When a two-dimensional crystal of monoclinic ordered WS<sub>1.5</sub>Te<sub>0.5</sub> (space group Cm) (2 layers) is calculated with r2SCAN-L (remark: doubtful), the ionization energy is 5.76 eV.

We ran SCAN+rVV10 on a neutral Ir vacancy (12-fold site) in YIr6Ge3Si (space group P-6m2) (33-atom cell, from the pure elements) (remark: doubtful: it includes the strain energy of another functional's geometry) and found that its formation energy is 1.42 eV.

We ran HSE06 on Ga substituting for Ge (Ga<sub>Ge</sub>) (site 4 of 6) in monoclinic ordered Ge<sub>0.75</sub>Si<sub>0.25</sub> (space group P2<sub>1</sub>/m) (1 in 24) (remark: doubtful: it includes the strain energy of another functional's geometry) and found that its substitution energy is 0.47 eV.

When SnSiC4N8 (space group P-43m) is calculated with PBEsol, the mean electron effective mass is 2.37 m_e.

We ran r2SCAN on Al substituting for Si (Al<sub>Si</sub>) in trigonal Hf<sub>2</sub>ZrSiC<sub>4</sub> (space group P3m1) (1 in 4) and found that its substitution energy is 0.29 eV.

When Fe substituting for Ir (Fe<sub>Ir</sub>) in monoclinic SrCa<sub>2</sub>LaIr (space group P2/m) (1 in 6) is calculated with r2SCAN, the density of states within about 0.4 eV of the Fermi level is 0.709 states/eV per atom, the spin polarisation near the Fermi level is -2.63 % and the largest spin moment on one atom is 2.819 μB.

We ran LDA on tetragonal Rb<sub>2</sub>ScAlF<sub>4</sub>Cl<sub>4</sub> (space group I4/mmm) and found that its volume is 19.9 Å³/atom.

When the (001) surface plane of tetragonal Pd<sub>8</sub>Al (space group I4/mmm) (7.7 Å film) is calculated with HSE06, the work function is 4.95 eV.

When Ru substituting for Pd in kotulskite (PdTe) (space group P63/mmc) (1 in 16) is calculated with HSE06, the substitution energy is 0.62 eV.

When a neutral Sc-on-Li antisite in LiScPdSn (space group F-43m) (32-atom cell, from the pure elements) is calculated with r2SCAN, the formation energy is 1.57 eV.

We ran HSE06 on Ca4SbTe2Br (space group Cccm) (remark: doubtful: it includes the strain energy of another functional's geometry) and found that its formation energy is -1.68 eV/atom.

We ran r2SCAN on a slab model of the (110) surface of MgZrZn<sub>2</sub> (about 12 Å thick, with Li for the outermost Mg) and found that its work function is 4.25 eV.

When the (010) surface of FeGaGe (space group Fddd) (6.4 Å film) is calculated with PBEsol+DMFT, the calculated band gap is 0.00 eV.

When the (11-20) surface of HfTeH2 (space group R3m) (8.9 Å film) is calculated with PBEsol, the surface energy is 0.82 J/m2.

We ran r2SCAN on a slab model of the (100) surface of CaMgPt<sub>2</sub>Al (about 10 Å thick) (remark: doubtful) and found that its density of states within about 0.2 eV of the Fermi level is 0.378 states/eV per atom.

We ran rev-vdW-DF2 on Pt substituting for Si in FeB-type TiSi (space group Pnma) (1 in 16) and found that its density of states within about 0.4 eV of the Fermi level is 0.532 states/eV per atom.

When orthorhombic Hf<sub>3</sub>Nb<sub>3</sub>Pd<sub>4</sub>Al<sub>6</sub> (space group Amm2) is calculated with PBEsol, the volume is 17.2 Å³/atom.

When monoclinic Zr<sub>2</sub>VTe<sub>4</sub> (space group C2/m) is calculated with PBEsol+DMFT, the largest lasting moment of a d shell in the paramagnet is 2.809 μB and the largest instantaneous moment of a d shell is 3.059 μB.

We ran PBEsol on the (110) surface plane of cubic LiTaCoGa (space group F-43m) (4.1 Å film) and found that its work function is 3.38 eV.

When a 2D slab of rhombohedral SiSbTe₃ (space group R3̄, no. 148) (layer count 1) is calculated with HSE06+D3, the calculated smallest direct gap is 1.870 eV. Experiment gives bulk SiSbTe3 (R-3) a band gap of 0.6 eV (powder, optical absorption edge).

When the (100) surface plane of tetragonal CaMgZn<sub>2</sub>Al (space group I-4m2) (10.5 Å film) is calculated with SevenNet-l3i5 (machine-learned potential), the surface energy is 0.69 J/m2.

When tetragonal La<sub>2</sub>ZnO<sub>2</sub> (space group I4/mmm) is calculated with r2SCAN, the lattice constant a is 4.149 Å and the lattice constant c is 12.74 Å.

We ran HSE06 on a neutral In monovacancy (V<sub>In</sub>) (site 3 of 4) in monoclinic In<sub>2</sub>GaAlSb<sub>4</sub> (space group Pm) (32-atom cell) and found that its calculated widest gap near the Fermi level is 0.370 eV and its calculated gap between filled and empty levels is 0.000 eV.

We ran HSE06 on orthorhombic LiCd<sub>3</sub>Ti<sub>4</sub>Al<sub>4</sub>Ga<sub>4</sub> (space group Fmm2) and found that its calculated band gap is 0.00 eV.